* rhombohedral Ni₄Co (space group R3̄m, rhombohedral): SevenNet-0 (machine-learned potential) frequency of the lowest Γ-point optical mode (negative values denote imaginary frequencies) 79.36 cm^-1
* Pu2Pd2In (space group P4/mbm), (101) surface, 3.5 Å film: PBEsol (remark: not the ground state) D(E) averaged from about 0.2 eV below to about 0.2 eV above EF 4.415 states/eV per atom, spin polarization near the Fermi level 89.75 %, largest atomic spin magnetic moment 5.393 μB
* cubic InPt₂Sc (space group Fm3̄m, cubic), (110) surface, 11.5 Å thick film: vdW-DF3-opt1 (remark: doubtful: it includes the strain energy of another functional's geometry) E_surf 1.31 J/m^2
* cubic AuCo₄Sc (space group F4̄3m, cubic), neutral Sc on the Au site (ScAu), vs. pure elements, 24 atoms/cell: PBEsol energy of formation -1.04 eV
* Ba2MgAu3Zn4 (space group P-4m2), neutral Ba interstitial, 30-atom cell: EV93 D(E) averaged from about 0.4 eV below to about 0.4 eV above EF 0.520 states/eV per atom
* M-type GdTaO4 (space group C2/c): PBEsol average volume per atom 12.4 Å³/atom [experimental value: GdTaO4 (P2/c): volume = 12.61 Å³/atom (diffraction)]
* LaPtSn (space group P31m), Sb substituting for Sn, 1 in 9: r²SCAN substitutional energy 0.18 eV
* monoclinic PtSnS₂Se₂ (space group Cm, monoclinic), freestanding sheet, 2 layers thick: r²SCAN+D3(BJ)-ATM+SOC calculated smallest direct gap 1.263 eV
* tetragonal NaRb₅O₂Te (space group P4/mmm, tetragonal), neutral vacant Rb site (VRb) (12-fold site), 36-atom supercell: DD-RSH-CAM (remark: doubtful) calculated width of the largest electronic gap close to EF 2.013 eV, calculated energy separation between the highest filled and lowest empty states 2.013 eV, total spin magnetic moment of the cell 1 μB
* tetragonal In₁₂PtPdCa₂ (space group I4/mmm, tetragonal): PBEsol D(E) averaged from about 0.4 eV below to about 0.4 eV above EF 0.333 states/eV per atom, energy relative to the composition-weighted average of CaPdIn₆ and CaPtIn₆ in their P4/mmm forms 0.832 meV/atom
* monoclinic ordered Cd₀.₂Zn₀.₈S (space group Cm, monoclinic), neutral vacant S site (VS) (site 2 of 5), 30-atom supercell: HSE06 calculated width of the largest electronic gap close to EF 2.671 eV, calculated energy separation between the highest filled and lowest empty states 2.671 eV [experimental value: Cd0.2Zn0.8S (alloy, F-43m): band gap = 3.25 eV (film, 190 nm, optical absorption)]
* monoclinic ZnSn₄MgO₆ (space group Cm, monoclinic): rVV10 bulk modulus K 31 GPa
* BaAu2GaGe (space group P4/nmm), (100) surface, 6.9 Å film: r²SCAN D(E) averaged from about 0.2 eV below to about 0.2 eV above EF 0.627 states/eV per atom
* tetragonal GaZn₇La₂ (space group P4̄m2, tetragonal), neutral vacant Zn site (VZn) (site 4 of 5), 30-atom supercell: PBEsol D(E) averaged from about 0.4 eV below to about 0.4 eV above EF 0.645 states/eV per atom
* monoclinic Ga₄CaO₇ (space group C2/c, monoclinic), substitutional Pb on the Ga site (PbGa) (site 2 of 2), on 1 of 8 sublattice sites: PBEsol+D3 total spin magnetic moment of the cell 0.944 μB, largest atomic spin magnetic moment 0.209 μB
* tetragonal Nb₂TaC₃ (space group P4/nmm, tetragonal), (100) surface, 9.4 Å thick film: optB88-vdW D(E) averaged from about 0.2 eV below to about 0.2 eV above EF 0.373 states/eV per atom
* orthorhombic Ga₆Cu₂As₃PTe₄ (space group Fmm2, orthorhombic): PBEsol average volume per atom 24.4 Å³/atom
* trigonal SnPd₆Ca₂ (space group P3̄m1, trigonal), (0001) surface, 6.0 Å thick film: r²SCAN D(E) averaged from about 0.2 eV below to about 0.2 eV above EF 0.246 states/eV per atom
* tetragonal Ru₄VSc₃ (space group P4/mmm, tetragonal), (110) surface, 4.4 Å thick film: r²SCAN WF 3.16 eV
* tetragonal WGeSi (space group P4mm, tetragonal), substitutional Ga on the Si site (GaSi) (next to 1 Ge, 4 Si and 5 W), on 1 of 16 sublattice sites: r²SCAN D(E) averaged from about 0.4 eV below to about 0.4 eV above EF 0.185 states/eV per atom
* tetragonal IrCs₂Cl₄Br₂ (space group I4/mmm, tetragonal): HSE06 largest atomic spin magnetic moment 0.716 μB
* Cr3Si-type AlMo₃, substitutional Ti on the Mo site (TiMo), on 1 of 24 sublattice sites: HSE06 D(E) averaged from about 0.4 eV below to about 0.4 eV above EF 0.325 states/eV per atom
* orthorhombic Ga₄InAs₄Sb (space group Imm2, orthorhombic): r²SCAN average volume per atom 25.0 Å³/atom
* trigonal NiRu₃Mo₂ (space group P3m1, trigonal): r²SCAN+rVV10 D(E) averaged from about 0.2 eV below to about 0.2 eV above EF 1.008 states/eV per atom